tetragonal intermetallic SrSc4 in I4/mmm by r2SCAN -> logarithmic volume derivative of the magnetic moment -0.26, K 36.7 GPa
SrWF6 in P-1 by r2SCAN+U -> critical temperature for antiferromagnetic order 2.1 K, mean-field transition temperature TMF 4.8 K, paramagnetic Curie–Weiss temperature -3.7 K, total magnon bandwidth W_mag 1.4 meV, maximum magnon propagation speed 0.76 km/s, spin-wave velocity along the slowest direction 0.16 km/s
monoclinic intermetallic LaRhAu in P21/c by r2SCAN -> volume-normalized absorption cross section of a small nanosphere in water (400–700 nm) 14 μm²/μm³, volume-normalized absorption cross section of a small nanosphere in water (700–1350 nm) 4.6 μm²/μm³
tetragonal intermetallic Ce2MgNi2 in P4/mbm by r2SCAN (remark: metallic, and in good metals electrons carry most of the heat) -> ratio of bulk to shear moduli (K/G) 2.53, compressional wave velocity 3.88 km/s, transverse sound velocity 1.97 km/s, Debye sound velocity vD 2.21 km/s, Debye temperature (ΘD) 241 K, glass limit of κ_lat 0.58 W/m·K
monoclinic C4H3Cl2NS in P21/c by r2SCAN+rVV10 -> splitting of the top two valence bands 0.00 eV
monoclinic Sn6SbSe3S2 in C2/m by r2SCAN+rVV10 -> L* value 83, color coordinate a* -2, b* value -1, CIELAB chroma C* 2
cubic Hg3PO4Cl in P213 by r2SCAN -> density-of-states mass of conduction electrons 4.5 mₑ, conduction band effective density of states Nc at room temperature 2.4e+20 cm^-3, ΔE to next CB 0.00 eV, hole eff. mass 5.7 mₑ, hole density-of-states effective mass 10 mₑ, effective density of states in the valence band at room temperature 8e+20 cm^-3
orthorhombic cesium cadmium hydride (CsCdH) in Cmcm by r2SCAN+rVV10 -> interband imaginary permittivity ε″ at 3 eV 2.7, interband imaginary permittivity ε″ at 5 eV 4.1
Y7SiSe5 in Cmcm by r2SCAN -> V/N 24.7 Å3/atom
LiIn4Cl5 in I4/m by r2SCAN+rVV10 -> ΔHf -1.20 eV per atom
tetragonal intermetallic Ni5Pt4Cu4 in I4/m by r2SCAN -> V/N 12.4 Å3/atom
Hf2ZrZn in P2/m by r2SCAN -> interband ε2 averaged over 800–2500 nm 43
orthorhombic FeCaOSe in Cmc21 by r2SCAN -> critical temperature for antiferromagnetic order 232 K, mean-field transition temperature TMF 574 K, paramagnetic Curie–Weiss temperature -461 K, total magnon bandwidth W_mag 81 meV, maximum magnon propagation speed 29 km/s, spin-wave velocity along the slowest direction 8.8 km/s
monoclinic Sc6GeP2Se3 in C2/m by r2SCAN -> V/N 20.0 Å3/atom
tetragonal samarium osmium silicide (SmOsSi3) in I4mm by r2SCAN (remark: 4f levels left out) -> computed electronic band gap Eg with SOC included 0.00 eV
tetragonal intermetallic HfZrTiNb in P4mm by r2SCAN -> incompressibility 112 GPa [experiment: HfZrTiNb (bcc solid solution, Im-3m): bulk modulus = 88.3 GPa (synchrotron XRD in diamond anvil cell)]